Simulation summary

According to GGA-PBE, MnVCl6 (#43) has a ρ_calc of 2.56 g/cm^3, an energy relative to competing phases of 16 meV per atom and a cohesive energy of 3.39 eV atom⁻¹. According to r²SCAN, Li4ZnIrO6 (#8) has a volume of 9.7 Å³/atom. According to GGA-PBE, Ti4Ga (#87) has a ρ_calc of 5.21 g/cm^3, an energy relative to competing phases of 37 meV per atom, a cohesive energy of 4.97 eV atom⁻¹ and a density of states at the Fermi level of 1.49 per eV per atom. At the r²SCAN level, CsKU2Si4O14 (#38) shows a formation energy of -3.12 eV atom⁻¹. At the r²SCAN level, LaUTe4 (P4mm) (remark: the magnetic order is undecided) shows a magnetization M of 0.49 Bohr magnetons per atom. At the r2SCAN+rVV10 level, TlF (#57) shows a ρ_calc of 9.07 g/cm^3, an energy relative to competing phases of -239 meV per atom and a cohesive energy of 3.51 eV atom⁻¹. Measurements on it find a density of 8.23 g/cm³ (277 K) and a cohesive energy of 582 kJ/mol (heats of formation). At the r²SCAN level, Co2Ga2S5 (C2) shows a volume of 20.1 Å³/atom. At the r2SCAN+rVV10 level, KTlTe2 (#23) shows a ρ_calc of 6.09 g/cm^3, an energy relative to competing phases of 24 meV per atom, a cohesive energy of 2.71 eV atom⁻¹ and a density of states at the Fermi level of 0.20 per eV per atom. According to r²SCAN, NiSi3P4 (#121) has a computed E_gap of 0.44 eV. At the GGA-PBE level, Ba2HfSnO6 (#225) shows a volume of 14.7 Å³/atom. At the r²SCAN level, La2Au6Sb3 (#166) shows a ρ_calc of 11.48 g/cm^3, an energy relative to competing phases of 78 meV per atom, a cohesive energy of 3.86 eV atom⁻¹ and a density of states at the Fermi level of 0.32 per eV per atom. At the r²SCAN level, CaCu6O8 (#200) shows a formation energy of -0.99 eV atom⁻¹. At the r2SCAN+rVV10 level, Na3TaSe4 (#4) shows a compression modulus of 17 GPa. At the GGA-PBE level, marcasite RuP2 shows a formation energy of -0.64 eV atom⁻¹. According to r²SCAN, Au7Cd (#187) has a shear modulus μ of 20 GPa and an elastic modulus (E) of 57 GPa. At the GGA-PBE level, SrGd2Mg2 (#139) shows a ρ_calc of 4.63 g/cm^3, an energy relative to competing phases of 43 meV per atom, a cohesive energy of 2.43 eV atom⁻¹ and a density of states at the Fermi level of 1.16 per eV per atom. According to r2SCAN+rVV10, RbBi2CuTe2Se2 (#63) has a formation energy of -0.52 eV atom⁻¹. At the r²SCAN level, MgThF6 (Fm-3m) shows a volume of 18.8 Å³/atom. According to HSE06+D3, CNBr3 (#62) has a magnetization M of 0.00 Bohr magnetons per atom. At the r2SCAN+D4 level, BiTeI (#156) shows an exfoliation energy normalised by in-plane area of 12.4 meV Å⁻². According to r2SCAN+rVV10, Li5Fe2N4 (C2) has a ρ_calc of 3.28 g/cm^3, an energy relative to competing phases of 87 meV per atom, a cohesive energy of 3.83 eV atom⁻¹ and a density of states at the Fermi level of 0.22 per eV per atom. At the HSE06 with spin-orbit coupling level, LiBaBi (#194) shows a computed E_gap of 0.51 eV. At the r2SCAN+D4 level, La2Pt2CdH5 (#127) shows an energy relative to competing phases of 111 meV per atom. At the PBEsol, quasi-harmonic to first order level, LuYH3 (#227) shows a PBEsol coefficient of linear thermal expansion (CLTE) at 300 K, averaged over the three axes of 7.2 ppm/°C, a mean linear CTE (300–1000 K, PBEsol) of 11.9 ppm/°C and a thermodynamic Gruneisen parameter γ_th from PBEsol at T = 300 K of 0.97. At the HSEsol level, PbBr2 (#11) shows a volume of 32.8 Å³/atom. Measurements on PbBr2 (Pnma) find a volume of 30.32 Å³/atom (diffraction). According to HSEsol, LuYN2 (R-3m) has a formation energy of -1.97 eV atom⁻¹. At the r2SCAN+rVV10 level, Sr(OH)I (#62) shows a volume of 21.7 Å³/atom. At the GGA-PBE level, Na3CuGe4 (Pmmn) shows a ρ_calc of 3.68 g/cm^3 and a cohesive energy of 2.84 eV atom⁻¹. According to r²SCAN, Li2Si2O5 (#15) has a volume of 10.9 Å³/atom. In experiments on Li2Si2O5 (Ccc2), the volume is 11.23 Å³/atom (293 K, diffraction). According to r²SCAN, CsK2Cu3Sb2 (R-3m) has a volume of 30.0 Å³/atom. According to r²SCAN, ScBeGe (#109) has a volume of 15.7 Å³/atom. According to r²SCAN, ScFe2Si2 (Pbcm) has a formation energy of -0.57 eV atom⁻¹.